DFT results

With GFN1-xTB (tight binding), we obtain for Nb2 Se5 in I4/mmm, No. 139 (under 2 GPa) (remark: doubtful: it relaxed to a cell whose proportions differ from the given one's by over 8%) a mean atomic volume of 35.9 A^3/atom.

With DFT-PBE, we obtain for Ir4 Si4 Ta2 Ti1 Zr1 in Pm, No. 6 ((001) in-plane biaxial strain of -2%) a mean atomic volume of 14.8 A^3/atom.

Calculations on Ge2 N4 Si1 in I-42d, No. 122 ((001) in-plane biaxial strain of -2.4%) with DFT-PBEsol yield a mean atomic volume of 10.6 A^3/atom.

Calculations on C4 Si3 Ta1 in P3m1, No. 156 with GFN1-xTB (tight binding) yield a mean atomic volume of 11.9 A^3/atom.

With r2SCAN+rVV10, we obtain for O1 Pt1 Te1 in P3m1, No. 156 a mean atomic volume of 16.5 A^3/atom.

Calculations on ZrVSi4 in P2 with DFT-PBEsol yield a mean atomic volume of 14.4 A^3/atom.

Calculations on Rh in Fm-3m (at 12 GPa) with MEAM (force field) yield a mean atomic volume of 13.2 A^3/atom. As measured, Rh (Fm-3m) at ambient pressure has a volume of 13.75 Å³/atom (diffraction).

Calculations on RuCo2Cu in Cm (+1.5% biaxial strain in the (100) plane) with SevenNet-0 (machine-learned potential) yield a mean atomic volume of 12.1 A^3/atom.